Simulation summary

PBE run on Ag3Cl2Br [Immm], (100) surface, 6.0 Å film finished: mean distance to the nearest neighbour = 2.745 Å, distance between the film's outermost nuclei = 4.174 Å, shortest distance between two atoms = 2.680 Å
PET-OMat-S (machine-learned potential) run on Sr3As4 [Fdd2], (010) surface, 4.4 Å film finished: surface energy = 0.5 J/m2
PBE run on Mg2CdZnO4 [P4mm], (110) surface, 6.6 Å film finished: surface energy = 0.6 J/m2
PBEsol run on Bi5SbTe9, neutral V_Te (site 5 of 9) in a sheet, 30 atoms per supercell finished: calculated widest gap near the Fermi level = 0.526 eV, calculated gap between filled and empty levels = 0.526 eV
PBEsol run on Ti2HfCN2 [#107], neutral V_Hf, 30-atom supercell, elemental reference states finished: formation energy = 4.7 eV
PBEsol run on FeAs4(001) surface [#15], 8.9 Å thick film (remark: doubtful) finished: work function = 4.9 eV
PBEsol run on ordered Ga0.5Al0.5N(11-20) surface [#156], 7.9 Å thick film finished: surface energy = 2.1 J/m2
RPBE run on orthorhombic germanium selenide, two-dimensional crystal, N = 3 layers (remark: doubtful) finished: mean electron effective mass = 0.16 m_e
PBEsol run on SiO2 (silica) [#15] finished: lattice constant a = 8.919 Å, lattice constant b = 4.973 Å, lattice constant c = 8.890 Å, β of the conventional cell = 112.0 °
LDA run on Ga3Al3As5Sb [#156], Sn_Al (site 2 of 3), 1 in every 12 substituted (remark: doubtful: it includes the strain energy of another functional's geometry) finished: substitution energy = 1.4 eV
PBE+D3(BJ) run on BiTeCl (bismuth tellurochloride) [#186], two-dimensional crystal, N = 2 layers finished: mean distance to the nearest neighbour = 2.970 Å, height between the outermost atoms = 9.698 Å, mean spacing of the layers = 6.297 Å
MACE-MPA-0 (machine-learned potential) run on L12 Fe3Pd finished: volume = 13 Å³/atom; vs observed: volume 13.91 Å³/atom (diffraction)
mBJ run on ordered CdS0.5Se0.5 [#160], P_Se (site 2 of 2), doped with 12.5% phosphorus (remark: doubtful: the moment doesn't fit the electron count, so bands are partly filled on this k-mesh) finished: net spin moment of the cell = 0.778 μB, largest spin moment on one atom = 0.264 μB
PBE run on ScInSi2O7 [C2] finished: mean electron effective mass = 0.53 m_e
HSE06@PBE run on alpha-gallium oxide(0001) surface, 6.8 Å thick film finished: calculated band gap = 4.5 eV; vs observed: bulk Ga2O3 (α, corundum, R-3c): band gap 5.1 eV
PBE run on ordered Mg2AsBr0.25Cl0.75 [#166] (remark: doubtful) finished: hole mass (harmonic mean over directions) = 0.258 m_e